Computed values

PET-OMat-S+D3(BJ) (machine-learned potential) run on Ca2NBr in R-3m, rhombohedral finished: mean atomic volume = 20 Å³/atom
WC run on hexagonal diamond Sn, under biaxial strain of -1% in the (0001) plane finished: mean atomic volume = 35 Å³/atom [expt.: unstrained Sn (I41/amd): volume 27.05 Å³/atom (diffraction)]
optPBE-vdW run on MoInOCl4 in C2 finished: mean atomic volume = 25 Å³/atom
r²SCAN run on CsKLa2O4 in P-6m2, hexagonal finished: mean atomic volume = 20 Å³/atom